DFT results

TaSbS₅ in I4mm by DFT (PBEsol) => cell volume per atom 33 Å^3/atom
nickel digermanide (NiGe₂) in Cmce, +2% biaxial strain in the (001) plane by vdW-DF-cx => cell volume per atom 15 Å^3/atom
Ta₂W₂Mo₃ in C2/m, -1.6% biaxial strain in the (001) plane by DFT (r2SCAN) => distance from tantalum to the furthest atom in its first coordination sphere 2.836 Å, out-of-plane strain normal to (001) 1.999 %
α-CsPbI3 in Pm-3m by DFT (PBEsol) => cell volume per atom 49 Å^3/atom [observed: CsPbI3 (Pnma): volume 44.51 Å³/atom (295 K, diffraction)]
WMoSe4 in P-6m2 by GLLB-SC => average electron effective mass 0.50 m_e
W4S5Se3 in Pm by SCAN (remark: doubtful) => average electron effective mass 0.49 m_e
Fe₇Co₅Ni₂ in Cmmm, +4.5% shear strain between [100] and [001] by MEAM (force field) => ΔE vs. the undeformed cell 10.88 meV/atom, shearing stress (τ) 6.662 GPa
ordered CdS₀.₅Te₀.₅ in P4̄m2, +0.5% biaxial strain in the (110) plane by DFT (LDA) (remark: without LO-TO splitting) => highest optical phonon frequency at Γ 269 cm⁻¹
TiSiC2 in P63mc by AM05 => average electron effective mass 0.36 m_e
Mn2SSe in C2/m by DFT (PBEsol) => maximum local spin moment 4.044 μB
In₂GaAs₃ in Imm2 by DFT (PBEsol) => ΔH_f -0.2 eV per atom
ordered Ge₀.₃Si₀.₇ in Cm, -1.2% uniaxial strain along [100] by PET-OMAD-S (machine-learned potential) => ΔE vs. the undeformed cell 1.201 meV/atom, σ_uniaxial (tensile > 0) -1.571 GPa
SnSi₅C₆ in P31m by DFT (PBE) => a 5.493 Å, lattice constant c 5.200 Å, crystal density 4.048 g/cm³, average nearest-neighbour interatomic distance 1.915 Å
ordered Ga₁.₅Al₀.₅NAs in Cmm2, +1% biaxial strain in the (001) plane, other dimensions held by DFT (PBEsol) => density of electronic states g(E) within roughly 0.2 eV on either side of the Fermi level 0.128 states/eV per atom, ΔE vs. the undeformed cell 2.209 meV/atom, mean in-plane stress σ_∥ (positive = tensile) 2.269 GPa
HfTiV2O8 in Imm2, +1.6% biaxial strain in the (001) plane by DFT (LDA) => a 6.529 Å, length of lattice vector b 6.600 Å, lattice constant c 5.830 Å, crystal density 6.031 g/cm³, average nearest-neighbour interatomic distance 1.888 Å, min. V–1NN distance 1.856 Å
ordered LiTa₀.₅Nb₀.₅O₃ in R3, at 2.5 GPa by DFT (PBE) => a 5.216 Å, lattice constant c 14.21 Å, crystal density 5.707 g/cm³, average nearest-neighbour interatomic distance 1.948 Å, min. Nb–1NN distance 1.897 Å, distance from niobium to the furthest atom in its first coordination sphere 2.131 Å